Computed values

Formula & Symmetry & Case & Method & Result & experiment \\
\hline
ordered Sr$_{5}$N$_{2}$Se$_{0.5}$S$_{1.5}$ & P1 & -2% isotropic strain within the (010) plane & HSE06 & lattice parameter a 7.274 Å; unit cell dimension b 7.462 Å; lattice constant c 9.275 Å; calculated density 4.143 g/cm³; avg. NN distance r$_{NN}$ 2.622 Å; smallest first-neighbour distance of sulfur 2.929 Å & - \\
C6H5N3OSe & P21 & at 6 GPa & rVV10 & lattice parameter a 7.533 Å; unit cell dimension b 3.425 Å; lattice constant c 10.98 Å; calculated density 2.533 g/cm³; avg. NN distance r$_{NN}$ 1.237 Å; mean bond length between the Se site and its 2 nearest neighbours 1.863 Å & - \\
A15 Cr$_{3}$Ge & - & -1% [111] uniaxial strain & r2SCAN & lattice parameter a 4.532 Å; calculated density 8.155 g/cm³; avg. NN distance r$_{NN}$ 2.331 Å; smallest first-neighbour distance of germanium 2.527 Å; longest Ge bond length in the first coordination shell 2.541 Å; avg. transverse strain ε$_{T}$ 0.280 % & unstrained Cr3Ge (cubic, Pm-3n): a = 4.61 Å, density = 7.68 g/cm³ \\
NaBaAgHfS4 & P-42c & - & HSE06 & lattice parameter a 7.068 Å; lattice constant c 8.317 Å; calculated density 4.595 g/cm³; avg. NN distance r$_{NN}$ 2.570 Å & - \\
ordered Hf$_{0.5}$Zr$_{0.5}$SeTe & P$\bar{3}$m1 & -1% isotropic strain within the (0001) plane & r2SCAN+D3(BJ) & lattice parameter a 3.833 Å; lattice constant c 26.12 Å; calculated density 6.824 g/cm³; avg. NN distance r$_{NN}$ 2.739 Å; smallest first-neighbour distance of tellurium 2.875 Å; longest Te bond length in the first coordination shell 2.904 Å & - \\
HgSiSe & P3m1 & pressurized to 1 GPa & PBEsol & lattice parameter a 3.665 Å; lattice constant c 5.439 Å; calculated density 8.076 g/cm³; avg. NN distance r$_{NN}$ 2.622 Å; smallest first-neighbour distance of selenium 2.541 Å; longest Se bond length in the first coordination shell 2.541 Å & - \\
C$_{2}$N$_{2}$S$_{2}$Se & Pnma & +1.2% isotropic strain within the (001) plane & r2SCAN+D3(BJ) & lattice parameter a 9.763 Å; unit cell dimension b 13.06 Å; lattice constant c 4.261 Å; calculated density 2.385 g/cm³; avg. NN distance r$_{NN}$ 1.462 Å; smallest first-neighbour distance of carbon 1.163 Å & C2N2S2Se (Pnma): a = 9.89, b = 13.036, c = 4.423 Å (diffraction structure refinement, on the paper's own axes) \\
In$_{3}$Ga$_{4}$P$_{6}$As & Cm & - & r2SCAN & lattice parameter a 17.52 Å; unit cell dimension b 4.006 Å; lattice constant c 9.834 Å; calculated density 4.590 g/cm³; avg. NN distance r$_{NN}$ 2.406 Å; interaxial angle β in the conventional cell 112.1 degrees & - \\
Zr$_{2}$TiS$_{4}$Se$_{2}$ & P3m1 & +2% [11$\bar{2}$0] uniaxial strain & HSE06+D3 & lattice parameter a 3.626 Å; lattice constant c 18.11 Å; calculated density 4.113 g/cm³; avg. NN distance r$_{NN}$ 2.533 Å; smallest first-neighbour distance of selenium 2.656 Å; longest Se bond length in the first coordination shell 2.677 Å & - \\
CaMg$_{5}$Se$_{6}$ & C2/m & +1.6% isotropic strain within the (100) plane & HSE06 & lattice parameter a 6.743 Å; unit cell dimension b 11.96 Å; lattice constant c 6.894 Å; calculated density 4.038 g/cm³; avg. NN distance r$_{NN}$ 2.720 Å; smallest first-neighbour distance of selenium 2.675 Å & - \\
In$_{3}$AsSb$_{2}$ & P$\bar{3}$m1 & +1.6% [0001] uniaxial strain & r2SCAN & lattice parameter a 4.145 Å; lattice constant c 21.46 Å; calculated density 6.895 g/cm³; avg. NN distance r$_{NN}$ 2.947 Å; smallest first-neighbour distance of antimony 3.008 Å; longest Sb bond length in the first coordination shell 3.114 Å & - \\
SbS & P-3m1 & - & rVV10 & lattice parameter a 4.051 Å; lattice constant c 22.34 Å; calculated density 4.828 g/cm³; avg. NN distance r$_{NN}$ 2.791 Å; shortest distance between antimony and a neighbouring atom 2.719 Å & - \\